Calculated properties

When L12 Pt3Al (biaxial ε_∥ = +0.8%, (001) plane) is calculated with MEAM (force field), the average volume per atom is 14.6 Å³/atom. When ordered In0.5Al0.5As0.5Sb0.5 (Pmm2, No. 25) is calculated with hybrid DFT (HSE06), the calculated energy gap is 0.54 eV. When CdZnH2F2 (Cmmm) (at 15 GPa) is calculated with DFT (PBEsol), the average volume per atom is 9.9 Å³/atom. When tantala (Pmm2, No. 25) (+3% [010] uniaxial strain) is calculated with PET-MAD-S 1.6 (machine-learned potential) (remark: doubtful), the strain energy E_s is 6.569 meV per atom and the uniaxial normal stress (compression negative) is 5.315 GPa. When sodium bismuthate (R3c, No. 161) is calculated with DFT (PBEsol), the average volume per atom is 13.9 Å³/atom. When NaBiO3 (R-3) is measured, the volume is 14.30 Å³/atom (diffraction). When zirconium dioxide (Pbcn, No. 60) is calculated with DFT (PBEsol), the calculated energy gap is 4.32 eV. When ZrO2 (phase not stated) is measured, the band gap is 5.8 eV (indirect). When fcc titanium is calculated with PET-OMat-S (machine-learned potential), the average volume per atom is 17.2 Å³/atom. In experiments on Ti (P63/mmc), the volume is 17.64 Å³/atom (diffraction). We ran DFT (PBEsol) on a sheet of CdSeMoO6 (+1% biaxial strain in its plane) and found that its electron affinity χ is 5.13 eV. We ran DFT (LDA) on FeCoPtNi (Pmmm, No. 47) (remark: doubtful: it includes the strain energy of another functional's geometry) and found that its ΔH_f is -0.09 eV per atom. When GaAl2AsSb2 (Imm2) (at 4.5 GPa) is calculated with DFT (PBEsol) (remark: without LO-TO splitting), the top zone-centre optical mode is 380 cm-1. When ZrTiVSi3 (Amm2, No. 38) is calculated with DFT (PBE) (remark: doubtful: it includes the strain energy of another functional's geometry), the ΔH_f is -0.55 eV per atom. We ran DFT (PBE) on AgCu2AuSn2 (I4mm, No. 107) and found that its ΔH_f is -0.03 eV per atom.